Computed values

crystal & symmetry & theory & result & experiment \\
\hline
Sr₆Ag₂S & P2₁/c & r2SCAN meta-GGA & plasma frequency 2.00 eV; rms electron group velocity at EF 2.82 ×10⁵ m/s; ρλ 37.4 ×10⁻¹⁶ Ω m²; minimum unscreened plasma frequency 1.88 eV; largest principal value of ωp 2.11 eV; ρ × λ (best axis) 33.9 ×10⁻¹⁶ Ω m² & - \\
Tl₃BSe₃ & P2₁/m & r2SCAN+rVV10 & C44 6.9 GPa; C55 6.2 GPa; C66 9.0 GPa; C15 0.6 GPa; C25 2.0 GPa; C35 -2.1 GPa & - \\
La6ZnGa5 & Immm & r2SCAN meta-GGA & bulk elastic modulus 55 GPa & - \\
C₂₀H₂₄N₆NiO₄ & P1̄ & r2SCAN+rVV10 & mh* (12° from c*) 21 mₑ; hole effective mass at 2° from the b axis 44 mₑ & - \\
ordered Mg₀.₂₅Cd₀.₂₅Zn₀.₅Se & I4̄2m & r2SCAN+rVV10 & energy separation ΔE to the next valence band 0.00 eV & - \\
Sr2Ni4Sn3Ge & P-4m2 & r2SCAN meta-GGA & Ge NQCC (absolute value) 39.0 MHz; maximum germanium nuclear quadrupole resonance (NQR) frequency 6.50 MHz & - \\
sodium metagermanate (Na₂GeO₃) & Cmc2₁ & r2SCAN meta-GGA & main component Vzz of the EFG tensor at Na -0.50 ×10²¹ V/m²; Na-site field-gradient asymmetry parameter 0.77; Na NQCC (absolute value) 1.25 MHz; maximum sodium nuclear quadrupole resonance (NQR) frequency 0.684 MHz; main component Vzz of the EFG tensor at Ge -12.0 ×10²¹ V/m²; Ge-site field-gradient asymmetry parameter 0.79 & - \\
KNa2NiO2 & I4/mmm & r2SCAN shifted to the HSE06 gap & no(589 nm) 1.82; refractive index nc at 589 nm 1.88 & - \\
C₄H₈Br₂N₄ & P2₁/c & r2SCAN+rVV10 & mean atomic volume 11.4 Å3/atom & volume = 11.88 Å³/atom (173 K, diffraction) \\
EuLu2F8 & C2/m & r2SCAN meta-GGA & magnetization M 0.64 Bohr magnetons per atom & - \\
Zr3Si2 & P4/mbm & r2SCAN meta-GGA & Zr 4d partial density of states at the Fermi level per eV per Zr atom 1.04; Si 3p partial density of states at the Fermi level per eV per Si atom 0.15 & - \\
BaHfSe2S & P4/mmm & r2SCAN+rVV10 & S NQCC (absolute value) 0.781 MHz; maximum sulfur nuclear quadrupole resonance (NQR) frequency 0.391 MHz & - \\
La₈Ir₃PdAu₄ & R3̄m & r2SCAN meta-GGA & bare intraband plasma frequency ħω_p 3.44 eV; minimum unscreened ħω_p over polarizations 3.25 eV; first (lowest) plasmon energy 11.17 eV; −ε′/ε″ (633 nm) 0.91; solar absorptance of an opaque sample 43 %; T_vis of a 10 nm film 44 % & - \\
Mg₈AgAu₂ & Immm & r2SCAN meta-GGA & interband part of Im ε(ω) at a photon energy of 3 eV 8.2; interband part of Im ε(ω) at a photon energy of 5 eV 1.8 & - \\
KLi₆WO₆ & R3̄m & r2SCAN+U shifted to the HSE06 gap & calculated onset–gap separation (E_onset − E_gap) 2.53 eV; energy at which direct absorption first reaches 10 per micrometre 4.43 eV; linear absorption coefficient (direct transitions, 589 nm) 0.22 per μm; ideal solar cell efficiency for a 0.5 μm thick absorber with direct absorption only 3.2 % & - \\
Sc₄AgZnAl₂ & R3̄m & r2SCAN meta-GGA & interband part of Im ε(ω) at a photon energy of 0.5 eV 53; interband part of Im ε(ω) at a photon energy of 0.75 eV 14; interband part of Im ε(ω) at a photon energy of 1 eV 14; interband part of Im ε(ω) at a photon energy of 1.25 eV 21; interband part of Im ε(ω) at a photon energy of 1.5 eV 27; interband part of Im ε(ω) at a photon energy of 2 eV 18 & - \\
Ga2P3O9F3 & P63/m & r2SCAN meta-GGA & r2SCAN-calculated gap in the absence of spin-orbit effects 5.93 eV & - \\
Li₂AgCrCl₆ & R3 & r2SCAN+U & enthalpy of formation -1.50 eV/atom & - \\
Li₂CuRhO₄ & P2/m & r2SCAN+U & enthalpy of formation -1.42 eV/atom & - \\
CuMn₂Ti₃(PO₄)₆ & P1 & r2SCAN+U & magnetization M 0.25 Bohr magnetons per atom & - \\
scheelite-type lithium scandium tetrafluoride & - & HSE06 hybrid DFT & calculated Eg^dir 8.89 eV; calculated band gap with SOC 8.83 eV & - \\
Sr6Cu2Sn7 & C2/m & r2SCAN meta-GGA & enthalpy of formation -0.62 eV/atom & - \\
Ti₂Cu₃ & I4/mmm & r2SCAN meta-GGA & C11 183 GPa; C12 134 GPa; C13 127 GPa; C33 185 GPa; C44 78.3 GPa; C66 115 GPa & - \\
ordered Sr₀.₅Ca₀.₅Pd₂Sn & P6̄m2 & r2SCAN meta-GGA & mean atoms-in-molecules (AIM) basin volume for Sr 19.8 Å³; mean atoms-in-molecules (AIM) basin volume for Ca 13.8 Å³; mean atoms-in-molecules (AIM) basin volume for Pd 23.6 Å³; mean atoms-in-molecules (AIM) basin volume for Sn 25.2 Å³ & - \\